Calculated properties

When WAs (space group Cmcm) ((001) in-plane biaxial strain of -3%) is calculated with SCAN, the computed bandgap energy is 0.00 eV.
When Ba$_{4}$Rh$_{2}$Au$_{2}$CN (space group I4/mmm) is calculated with OFR2, the computed bandgap energy is 0.00 eV.
When CsRbLi$_{2}$SiO$_{4}$ (space group P$\bar{1}$) is calculated with HSE06, the computed bandgap energy is 5.90 eV.
When ScSnN$_{2}$ (space group P4/mmm) is calculated with SCAN, the computed bandgap energy is 0.00 eV.
When Y5ScGa2O2 (space group Amm2) is calculated with HISS, the computed bandgap energy is 0.00 eV.
We ran HSE12s+SOC on Sc$_{6}$AsP$_{2}$Sb$_{3}$ (space group C2/m) ((010) in-plane biaxial strain of -0.5%) and found that its computed bandgap energy is 0.00 eV.
We ran HSE06 on VW$_{3}$Se$_{5}$Te$_{3}$ (space group P3m1) and found that its computed bandgap energy is 0.00 eV.
We ran LDA on PtIn$_{2}$GeO$_{6}$ (space group R3) (+3.6% uniaxial deformation along [0001]) and found that its computed bandgap energy is 0.00 eV.
We ran HISS+SOC on SnAu$_{2}$SbBi$_{2}$ (space group Cm) (under an applied pressure of 2 GPa) and found that its computed bandgap energy is 0.00 eV.
When ScNi$_{2}$Zn (space group P4/mmm) (keeping the TiNi$_{2}$Zn lattice) is calculated with HSE06, the computed bandgap energy is 0.00 eV.
We ran HSE06 on InGa4P2As3 (space group Imm2) and found that its computed bandgap energy is 1.39 eV.
We ran HSEsol on CuCoSnSe4 (space group Imma) (+2% biaxial strain in the (001) plane) and found that its computed bandgap energy is 0.78 eV.
When Si (elemental silicon) (space group Ia$\bar{3}$) is calculated with HSEsol, the computed bandgap energy is 0.00 eV. When it is measured, the band gap is 0.03 eV (far-infrared transmission).
When Sr2AlNbO6 (space group Fm-3m) (+2.4% uniaxial strain along [111]) is calculated with HSE06, the computed bandgap energy is 4.51 eV.
We ran DD-r2SCANH+SOC on Mg$_{2}$Zn$_{3}$S$_{2}$Se$_{3}$ (space group Imm2) ((010)-plane biaxial strain: +2%, cell clamped out of plane) and found that its computed bandgap energy is 3.34 eV.
When TiTaCo$_{2}$Al$_{4}$ (space group Pmm2) ((010) in-plane biaxial strain of -0.75%) is calculated with r2SCAN, the computed bandgap energy is 0.00 eV.
We ran r2SCAN+D3(BJ) on In2Al2Ga2Te5Se (space group Cm) (+3% uniaxial strain along [010]) and found that its computed bandgap energy is 1.05 eV.
We ran GW (G0W0 from HSE06) on Si5Ge4Sn (space group Imm2) (at 6 GPa) and found that its computed bandgap energy is 0.58 eV.
We ran PBEsol on IrCu$_{2}$Al$_{4}$ (space group Cmmm) (under an applied pressure of 3 GPa) and found that its computed bandgap energy is 0.00 eV.
We ran TASK on H$_{4}$GeNCl$_{3}$ (space group R3) (keeping the H$_{4}$SnNCl$_{3}$ lattice) and found that its computed bandgap energy is 4.18 eV.
When CsMg$_{4}$SbAs$_{2}$ (space group P4/mmm) ((100) in-plane biaxial strain of +1%) is calculated with HSE06, the computed bandgap energy is 1.57 eV.
We ran HSE06 on Cu2CoGaSe4 (space group Fmm2) (spins parallel) and found that its computed bandgap energy is 0.00 eV.
We ran TPSSh on Cu$_{2}$SrSnSe$_{4}$ (space group I$\bar{4}$2m) and found that its computed bandgap energy is 0.42 eV.
We ran evGW0@r2SCAN on KPH (space group P1) and found that its computed bandgap energy is 4.00 eV.
When Rb$_{2}$WClI$_{2}$Br$_{3}$ (space group Fmm2) (+1% uniaxial deformation along [100]) is calculated with optB86b-vdW, the computed bandgap energy is 0.00 eV.
We ran PBEsol on Nb$_{3}$GeO$_{6}$ (space group P6$_{3}$22) ((0001) in-plane biaxial strain of +1.6%) and found that its computed bandgap energy is 0.00 eV.
We ran HSE06 on SnC$_{8}$Si$_{3}$ (space group P3m1) and found that its computed bandgap energy is 0.00 eV.
We ran optB88-vdW on RbGeO (space group I4/mmm) (under an applied pressure of 1 GPa) and found that its computed bandgap energy is 0.00 eV.
We ran r2SCANh on Mg3ZnIn2P2N8 (space group P1) and found that its computed bandgap energy is 3.01 eV.
We ran HSE06 on RbKNaSb (space group P$\bar{6}$m2) and found that its computed bandgap energy is 0.85 eV.
When Hf2TaWCr8 (space group P-4m2) is calculated with HSE06, the computed bandgap energy is 0.00 eV.
We ran DD-r2SCANH on C$_{10}$H$_{10}$Br$_{2}$CdN$_{6}$O$_{2}$ (space group P$\bar{1}$) (keeping the C$_{10}$H$_{10}$Cl$_{2}$CdN$_{6}$O$_{2}$ lattice) and found that its computed bandgap energy is 4.61 eV.